Calculated properties

Task: estimate the PBEsol+SOC result for tetragonal Zr₂RhHg (No. 123).
Answer: D(E) averaged from about 0.2 eV below to about 0.2 eV above EF 1.342 states/eV per atom

Q: What does DFT-PBEsol give for Sr2Y2LiAgSe6 (Amm2)?
A: The electron band mass is 0.60 m₀.

Task: estimate the PET-OMAD-S (machine-learned potential) result for L12 AgCu₃ (No. 221).
Answer: bulk modulus 146 GPa

Q: What does MS1 give for hexagonal La₃CuAl₃Si₂ (No. 189)?
A: The ΔHf is -0.54 eV per atom.

Task: estimate the LMBJ result for tetragonal K₂MgGeSe₄ (No. 121).
Answer: computed min. direct gap 2.798 eV

Q: What does DFT-PBEsol give for HfSnS4 (Cmmm) (remark: without LO-TO splitting)?
A: The maximum zone-center phonon frequency (no LO-TO splitting) is 390 cm^-1.

Q: What does PET-MAD-S 1.6+D3(BJ) (machine-learned potential) give for MgS (P42/mnm) (+1% biaxial strain in the (110) plane)?
A: The average volume per atom is 23.5 Å³/atom.
As measured, unstrained MgS (Fm-3m) has a volume of 17.61 Å³/atom (diffraction).

Task: estimate the DFT-r2SCAN result for trigonal BaCaAu₂Ag₂ (No. 164) (at 2 gigapascals).
Answer: average volume per atom 24.8 Å³/atom